SnCa2GeS4 [P2/m, monoclinic] was studied in B3LYP, where its bulk modulus K equals 56 GPa.
Sc2SnSe4 [R-3m, rhombohedral] was studied in HSE12, where its calculated Eg^dir equals 1.776 eV.
Measurements on unstrained BAs (F-43m) find a volume of 13.63 Å³/atom (diffraction). wurtzite BAs [P6_3mc, hexagonal] (under biaxial strain of +0.5% in the (10-10) plane) was studied in r2SCAN, where its volume per atom equals 13.8 Å³ per atom.
TaP2 [Immm, orthorhombic] was studied in PBEsol (remark: doubtful), where its resistivity ρ at 300 K equals 44.3 μΩ cm.
Within r2SCAN, Pt2PdAs2 [R-3m, rhombohedral] is found to have a density of 12.32 g/cm3, an average nearest-neighbor distance of 2.499 Å, an a-axis lattice constant of 3.762 Å, a lattice parameter c of 21.33 Å and a mean As-site bond distance (CN = 6) of 2.569 Å.
AgCu5 [P4/mmm] was studied in SCAN+rVV10, where its average DOS within approximately ±0.2 eV of the Fermi level equals 0.282 states/eV per atom.
Within LDA, RuPt [P4/mmm] (remark: without LO-TO splitting) is found to have a highest optical phonon frequency at Γ of 214 1/cm.
In experiments on unstrained SnNi3 (P63/mmc), the volume is 12.89 Å³/atom (diffraction). SnNi3 [P6_3/mmc, hexagonal] ([1-100] axis strained uniaxially by +1.2%) was studied in MACE-MPA-0 (machine-learned potential), where its volume per atom equals 13.0 Å³ per atom.
GeZr2S3Se3 [P3m1, trigonal] was studied in PBEsol (remark: doubtful: it includes the strain energy of another functional's geometry), where its ΔHf equals -1.07 eV/atom.
Within WC, AgBaN2 [P4/mmm, tetragonal] is found to have a wavenumber of the lowest-lying optical phonon at the Brillouin zone centre (negative if imaginary) of -159.3 1/cm.
Within PET-OMat-S (machine-learned potential), Ta5ZrCN2 [P3m1] is found to have a bulk modulus K of 227 GPa.
When unstrained CsO (Immm) is measured, the volume is 26.11 Å³/atom (diffraction). CsO [Cmce] (+1.5% uniaxial strain along [010]) was studied in PBEsol, where its volume per atom equals 25.4 Å³ per atom.
InCo7 [Fm-3m, cubic] was studied in HSE06 (remark: doubtful: the cell isn't fully relaxed), where its calculated energy gap equals 0.00 eV.
Na3HF2 [P-3m1, trigonal] was studied in PBEsol, where its wavenumber of the lowest-lying optical phonon at the Brillouin zone centre (negative if imaginary) equals 116.1 1/cm.
CuYSi [P4/nmm, tetragonal] was studied in HSE06, where its elastic stiffness coefficient c33 equals 158.4 GPa, its elastic stiffness coefficient c44 equals 67.91 GPa, its isotropic Poisson ratio (VRH) equals 0.233, its longitudinal sound velocity vl (polycrystalline) equals 5.759 km s⁻¹, its isotropic aggregate VS equals 3.399 km s⁻¹ and its Debye temperature (elastic) equals 423.8 K.
Within HSE06, Zn2AuBa [R-3m, rhombohedral] is found to have an average DOS within approximately ±0.2 eV of the Fermi level of 0.504 states/eV per atom and a Fermi-surface average of vF of 6.261 10⁵ m/s.
Within PBEsol, Ag [R-3m, rhombohedral] (remark: doubtful) is found to have a Fermi-surface average of vF of 13.01 10⁵ m/s.
CuAgHf4 [P4/mmm, tetragonal] was studied in BLYP (remark: doubtful: it includes the strain energy of another functional's geometry), where its ΔHf equals -0.14 eV/atom.
Within MS2, GaLi3 [Fm-3m, cubic] (under biaxial strain of -3.6% in the (110) plane) is found to have a volume per atom of 14.8 Å³ per atom.
In experiments on InSe (P-6m2), the band gap is 1.31 eV (4 K, near-band-edge photoluminescence peak). ε-InSe [P-6m2, hexagonal] was studied in r²SCANh, where its calculated Eg^dir equals 1.295 eV.
Within PBEsol, Zn3Hg3Mg2S8 [P3m1, trigonal] (remark: without LO-TO splitting) is found to have a highest optical phonon frequency at Γ of 389 1/cm.
Within r2SCAN, GaZnTi [P-6m2, hexagonal] is found to have a resistivity ρ at 300 K of 32.6 μΩ cm.
Ca2HfZrSb4 [P2/m] was studied in PBEsol, where its volume per atom equals 27.0 Å³ per atom.
Within SG4, CuMgSrSi2 [I-4m2, tetragonal] is found to have an average DOS within approximately ±0.2 eV of the Fermi level of 0.234 states/eV per atom.
MgSe2 [I4/mcm, tetragonal] was studied in r2SCAN, where its volume per atom equals 21.0 Å³ per atom.
Ca3PIBr2 [P4/mmm, tetragonal] was studied in PBEsol, where its electron band mass equals 0.33 m_e.
Within r²SCAN+SOC, MoW2V2Ta [Amm2, orthorhombic] is found to have a volume per atom of 15.3 Å³ per atom.
Within LDA, infinite-layer CuSrO2 ([100] axis strained uniaxially by +0.75%) is found to have an average DOS within approximately ±0.2 eV of the Fermi level of 0.181 states/eV per atom and a Fermi-surface average of vF of 6.695 10⁵ m/s.
Within r2SCAN, Zn2Co3Hf [P4/mmm, tetragonal] (remark: doubtful) is found to have a volume per atom of 13.2 Å³ per atom.
SiSn [Pmm2, orthorhombic] was studied in HISS, where its calculated Eg^dir equals 1.200 eV.
Within OFR2, Zn2Ag4Ge [Cmmm, orthorhombic] (remark: doubtful: it includes the strain energy of another functional's geometry) is found to have a ΔHf of 0.08 eV/atom.
GeSi7C8 [F-43m] was studied in vdW-DF2, where its volume per atom equals 11.1 Å³ per atom.